Calculated properties

Compound & Space group & System & Theory & Result & lab value \\
\hline
hcp Hf & - & - & PET-OMAD-S (machine-learned potential) & Voigt–Reuss–Hill shear modulus 45.24 GPa; Young's modulus (Voigt–Reuss–Hill average) 117.1 GPa; stiffness matrix element C11 154.2 GPa; stiffness matrix element C12 62.71 GPa; stiffness matrix element C13 61.53 GPa; stiffness matrix element C33 175.7 GPa & shear modulus = 56 GPa (293 K), Young's modulus = 142.9 GPa (polycrystal average from elastic constants), C11 = 181 GPa (hexagonal, single crystal, 298 K), C12 = 77.2 GPa (single crystal, 300 K), C13 = 65.5 GPa (single crystal), C33 = 196.9 GPa (hcp, single crystal, 298 K, contains 4.1 mass% Zr) \\
InAlN$_2$ & R3m & -1.5% biaxial strain in the (0001) plane & PBEsol & out-of-plane strain normal to (0001) 0.774 % & - \\
rock-salt RbH & Fm$\bar{3}$m & - & PET-OMAD-S (machine-learned potential) & V/N 26.1 Å³/atom & volume = 27.50 Å³/atom (diffraction) \\
fluorite-type SrCl$_2$ & - & -1.5% uniaxial strain along [111] & PET-OMat-S (machine-learned potential) & directionally averaged lattice thermal conductivity κ$_L$ at 300 K 1.954 W/mK; lattice contribution to the thermal conductivity normal to the c axis at 300 K 1.893 W/mK; c-axis lattice thermal conductivity at 300 K 2.077 W/mK; mean κ$_{lat}$ of the monoisotopic crystal at T = 300 K 1.963 W/mK & unstrained SrCl2 (Fm-3m): thermal conductivity = 2.2074 W/(m K) (ceramic, 299.01 K, hot pressed with 3 vol% TiO2, corrected for TiO2 and radiation, radial heat flow), thermal conductivity = 2.3 W/(m K) (300 K) \\
LaI & P6$_3$/mmc & - & LDA & V/N 30.5 Å³/atom & volume = 32.46 Å³/atom (diffraction) \\
TaVN & P3m1 & - & PBEsol & bulk modulus 266 GPa & - \\
rock-salt MgS & - & at 5 GPa & HSE06@PBE & calculated band-gap energy 4.03 eV & - \\
TiRuAgAl & I$\bar{4}$m2 & - & RPBE & D(E) averaged from about 0.2 eV below to about 0.2 eV above E$_F$ 0.701 states/eV per atom; avg. Fermi velocity v$_F$ 3.273 10⁵ m/s & - \\
half-Heusler LiZnP & - & - & PBEsol & enthalpy of formation -0.55 eV/atom & - \\
RuIrGeSi & P4mm & - & PBEsol & ρ$_{0λ}$ averaged over transport directions 10.07 10⁻¹⁶ Ω m²; resistivity–mean free path product in the basal plane 10.16 10⁻¹⁶ Ω m²; product of resistivity and electron mean free path along the c direction 9.883 10⁻¹⁶ Ω m²; Poisson's ratio (Voigt–Reuss–Hill average) 0.381; speed of sound (longitudinal, polycrystalline) 5.158 km s⁻¹; transverse sound velocity v$_t$ of the polycrystalline aggregate 2.265 km s⁻¹ & - \\
antiperovskite Sr3NSb & Pm-3m & +2.4% biaxial strain in the (111) plane & PBEsol on HSE06 bands with spin–orbit coupling & spherically averaged electron mobility μ$_n$ (300 K) 119.6 cm² V⁻¹ s⁻¹; average electron mobility in the strained plane at 300 K 119.4 cm² V⁻¹ s⁻¹; out-of-plane electron mobility at 300 K under in-plane strain 120.2 cm² V⁻¹ s⁻¹; hole mobility at 300 K averaged over x, y and z 135.3 cm² V⁻¹ s⁻¹; mean μ$_p$ within the strained plane at T = 300 K 115.2 cm² V⁻¹ s⁻¹; component of the hole mobility tensor normal to the strained plane at 300 K 175.6 cm² V⁻¹ s⁻¹ & - \\
LaScO$_3$ & P$\bar{6}$m2 & at 1.5 GPa & PBEsol & relative volume change -1.270 % & - \\